First-principles data

β-Li3PO4 in Pmn21, +0.8% uniaxial strain along [001] | HSE06@PBE | calculated band gap: 7.67 eV; vs experiment: unstrained Li3PO4 (γ, Pnma): band gap = 8.0 eV (single crystal)
trigonal CdZnSSe in P3m1 | DFT-PBEsol | density: 5.118 g/cm³ | mean distance to the nearest neighbour: 2.439 Å | lattice constant a: 4.011 Å | lattice constant c: 6.726 Å | mean distance from the Cd site to its 4 nearest neighbours: 2.560 Å
trigonal CdPbSeTe in P3m1 | DFT-r2SCAN | calculated smallest direct gap: 1.782 eV
A7 Sb, (0001) in-plane biaxial strain of +2% | SCAN (remark: doubtful) | density of states within about 0.2 eV of the Fermi level: 0.123 states/eV per atom
hexagonal OsSi in P63/mmc, hexagonal wurtzite as starting point | DFT (LDA) | volume: 16.9 Å³/atom; vs experiment: OsSi (P213): volume = 13.22 Å³/atom (diffraction)
Cu3In2AlO6 in C2/m, +3% biaxial strain in the (010) plane | DFT-PBE | mean electron mass: 0.48 m_e
RuSi in Pnma | DFT-PBE | density of states within about 0.2 eV of the Fermi level: 0.693 states/eV per atom | energy relative to the P213 structure: 77.76 meV/atom
TaNb5C2N4 in C2/m, +0.8% biaxial strain in the (010) plane | PET-OMAD-S (machine-learned potential) | volume: 10.8 Å³/atom
orthorhombic Ti2SiGe in Pmma, (010) in-plane biaxial strain of +1% | DFT-r2SCAN | lattice constant a: 6.441 Å | lattice constant b: 3.521 Å | lattice constant c: 6.228 Å | density: 4.619 g/cm³ | mean distance to the nearest neighbour: 2.608 Å | shortest distance from Ge to its first shell of neighbours: 2.608 Å
B2 CoAl in Pm-3m | DFT-PBE | density of states within about 0.2 eV of the Fermi level: 0.398 states/eV per atom
orthorhombic GeCr2O4 in I212121 | DFT-r2SCAN | net moment: 0.00 μB/atom
ZrSnS2Se2, sheet, -1% biaxial strain in its plane | DFT-PBE (remark: doubtful) | density of states within about 0.2 eV of the Fermi level: 0.137 states/eV per atom
hexagonal ZrWS4 in P-6m2, (0001) in-plane biaxial strain of +2% | GFN1-xTB (tight binding) (remark: doubtful: it relaxed to a cell whose proportions differ from the given one's by over 8%) | volume: 19.6 Å³/atom
hexagonal Ga2TeSe in P63mc, (0001) in-plane biaxial strain of +1.5% | PBEsol+D3(BJ) | calculated smallest direct gap: 0.259 eV; vs experiment: GaTe0.5Se0.5 (alloy, monoclinic, C2/m): band gap = 1.8 eV (nanostructure, photoluminescence)
hexagonal WCu5 in P6322 | WC | density of states within about 0.4 eV of the Fermi level: 0.658 states/eV per atom
monoclinic GeSiO4 in Cc, (001) in-plane biaxial strain of +0.8% | revPBE | mean electron mass: 0.77 m_e
monoclinic Ba2PbGeF12 in C2/m, uniaxial strain ∥ [010]: -4.5%, transverse dimensions constant | DFT-PBEsol | calculated band gap: 3.29 eV
trigonal Ru2Mo in P-3m1 | DFT-PBE | density of states within about 0.2 eV of the Fermi level: 0.983 states/eV per atom | mean Fermi velocity: 3.896 10⁵ m/s
orthorhombic Co3Ni2Si10 in Immm | DFT-r2SCAN | volume: 12.6 Å³/atom
triclinic CuWS4 in P-1 | TPSS (remark: doubtful: it includes the strain energy of another functional's geometry) | energy of formation: -0.20 eV/atom
hexagonal NbTaN2 in P-6m2, with the lattice vectors of NbVN2 | DFT-r2SCAN | density of states within about 0.2 eV of the Fermi level: 0.074 states/eV per atom
rhombohedral Li2ZrMoO6 in R-3 | mBJ | calculated smallest direct gap: 3.030 eV
Mg5Co9P7 in P-6, +2% uniaxial strain along [0001] | DFT-PBEsol | density of states within about 0.4 eV of the Fermi level: 0.644 states/eV per atom | energy relative to the unstrained cell: 2.584 meV/atom | uniaxial stress, positive in tension: 3.349 GPa
GeSi3 in Imm2 | Tersoff (force field) (remark: without LO-TO splitting) | top optical phonon: 523 cm-1; vs experiment: Si0.75Ge0.25 (diamond-type random alloy, Fd-3m): highest zone-centre phonon = 502 cm⁻¹ (film, 300 K, Raman scattering)
cubic ReO3, +2% [001] uniaxial strain | DFT-PBE | lowest optical phonon at the zone centre (negative if imaginary): 296.3 cm⁻¹
tetragonal Lu2ScAlO6 in P4/mmm | DFT-PBE | mean electron mass: 0.46 m_e
InGa3O6 in R-3, R-3 order with 50% unlike pairs | DFT-PBEsol | volume: 10.5 Å³/atom
monoclinic Sn5CdO6 in Pm, with the lattice vectors of Sn5ZnO6 | rSCAN | density of states within about 0.4 eV of the Fermi level: 0.082 states/eV per atom
tetragonal ZrOS in P-4m2 | DFT-PBEsol (remark: doubtful) | hole mass (harmonic mean over directions): 3.972 m_e
cubic NaBaCeAsO6 in F-43m | DFT-PBEsol | lowest optical phonon at the zone centre (negative if imaginary): 37.09 cm⁻¹ | mean electronic relative permittivity: 5.079 | long-wavelength refractive index (mean over directions): 2.254 | birefringence (extraordinary less ordinary index): 0.000
rhombohedral In4GaP3Sb2 in R3m, -4.5% (11-20) biaxial strain, out-of-plane dimension fixed | DFT-PBEsol | energy relative to the unstrained cell: 50.82 meV/atom | mean in-plane stress, positive in tension: -7.037 GPa
trigonal Cu2ClBr in P3m1 | PET-MAD-S 1.6 (machine-learned potential) | elastic constant C44: 8.63 GPa